Computed values

r2SCAN predicts that the (10-14) surface plane of YZnAl (P6_3/mmc) has an E_vac − EF of 3.8 eV.
r2SCAN predicts that Zr2Te (Pnma) has a cell volume per atom of 23 Å3/atom.
HSE06 predicts that ThZnSiO (P4/nmm) has a computed VBM–CBM gap of 0.0 eV.
r2SCAN gives Li3CaPt2SnBi (P-4m2) a color coordinate difference a* − b* of 11.
r2SCAN+U predicts that Ni5Mn3O12 (R-3) has a crystal density of 5.76 g/cc and an energy above the convex hull of competing phases of 15 meV atom⁻¹.
HSE06 predicts that Sr8BiSb3Se2 (C2) (carriers: both) has a HSE06 electron effective mass along the lightest direction of 0.14 m0, a HSE06 electron effective mass along the heaviest direction of 0.63 m0, a density of states effective mass for electrons mde with the HSE06 hybrid functional of 0.28 m0, an assured HSE06 electron DOS effective mass of 0.28 m0, a Nv*K* (electrons, HSE06) of 0.9 and an assured Fermi surface complexity factor for electrons from HSE06 of 0.9.
QSGW gives HgCd5O6 (C2/m) a QSGW direct band gap of 1.20 eV.
PBEsol predicts that Ba4SrRh2Pd2Ge4H5F (Imm2) has a crystal density of 6.14 g/cc and a density of states at the Fermi level of 0.27 per eV per atom.
r2SCAN with the coupling to phonons gives Hf3Ti2TaN6 (P-6m2) an electronic heat capacity coefficient γel (r2SCAN functional) of 23.45 mJ/(mol K²).
PBEsol gives DyZnGa (P6_3mc) a ρ(300 K) for 8 nm × 8 nm wire of 39.8 μΩ cm.
HSE06 gives Zn3Al2As4 (I-42m) a net magnetic moment μ of 0.0 μB per atom.
Boltzmann equation in PET-OMat, on a structure that the potential relaxed and DFT didn't predicts that HgNpO4 (Cmmm) (temperature: 300) has a MLIP-BTE ⟨κ_lat⟩ at room temperature of 4.36 W m⁻¹ K⁻¹, a largest principal value of the lattice thermal conductivity tensor at room temperature (machine learning interatomic potential, phonon BTE) of 7.01 W m⁻¹ K⁻¹, a lowest principal lattice thermal conductivity (LTC) at room temperature from a phonon BTE calculation with a machine learning potential (MLP) of 1.00 W m⁻¹ K⁻¹, a max/min LTC anisotropy at room temperature (MLIP-BTE) of 7.00, a mean lattice contribution to the thermal conductivity at room temperature with all elements monoisotopic (Boltzmann equation, machine-learnt potential) of 4.37 W m⁻¹ K⁻¹ and an average fractional linewidth Γ/ω at room temperature from the phonon BTE with an ML potential of 3.00 %.
r2SCAN gives TaW3 (Immm) a net magnetic moment μ of 0.0 μB per atom.
TASK predicts that As2Se3 (C2) has a computed VBM–CBM gap of 1.5 eV. As measured, As2Se3 (P21/c) has a band gap of 1.99 eV (an indirect gap, at 10 K, by electroabsorption, on a single crystal).
r2SCAN predicts that Hf8Tl3PbC4 (Pmm2) has a bulk modulus B0 of 139 GPa.
r2SCAN+U gives V2Mo2O11 (C2/m) a net magnetic moment μ of 0.0 μB per atom.
an independent-particle absorption spectrum (r2SCAN, shifted to HSE06's gap) predicts that BiScO4 (I-4m2) has a computed optical absorption edge minus bandgap of 0.46 eV.
Boltzmann equation in PET-MAD, on a structure that the potential relaxed and DFT didn't gives K2TlAsTe3 (P2_13) (temperature: 300) a MLIP-BTE ⟨κ_lat⟩ at room temperature of 0.21 W m⁻¹ K⁻¹, a largest principal value of the lattice thermal conductivity tensor at room temperature (machine learning interatomic potential, phonon BTE) of 0.21 W m⁻¹ K⁻¹, a lowest principal lattice thermal conductivity (LTC) at room temperature from a phonon BTE calculation with a machine learning potential (MLP) of 0.21 W m⁻¹ K⁻¹, a max/min LTC anisotropy at room temperature (MLIP-BTE) of 1.00, a mean lattice contribution to the thermal conductivity at room temperature with all elements monoisotopic (Boltzmann equation, machine-learnt potential) of 0.21 W m⁻¹ K⁻¹ and an average fractional linewidth Γ/ω at room temperature from the phonon BTE with an ML potential of 7.69 %.
r2SCAN gives Ti5Sn2H8 (I4/mmm) a net magnetic moment μ of 0.0 μB per atom.
r2SCAN+U gives Mg2Ni3O8 (C2/m) a G of 63 GPa and a Young's modulus of 168 GPa.
r2SCAN+rVV10 predicts that RbNaNb2Se4 (P-3m1) has a computed VBM–CBM gap of 0.8 eV.
r2SCAN with spin-orbit coupling predicts that ordered IrSb2.25As0.75 (R3) has a VBM spin splitting (r2SCAN) of 0.000 meV, a VBM k-linear spin-splitting strength (r2SCAN+SOC) of 0.40 eV Å, a Rashba-like share of the spin pattern at the top of the valence band (r2SCAN meta-GGA) of 71 %, a fraction of the valence-band-edge spin texture along a single axis (r2SCAN) of 38 % and a r2SCAN overall share of valence-band-edge spins along a single axis of 37 %.
isotropic Eliashberg theory in r2SCAN gives Hf4TeS (P63/mmc) a r2SCAN superconducting transition temperature from isotropic Eliashberg theory of 0.0 K.
PBEsol predicts that the (201) surface plane of Zr4N5 (C2/m) has an E_vac − EF of 3.5 eV.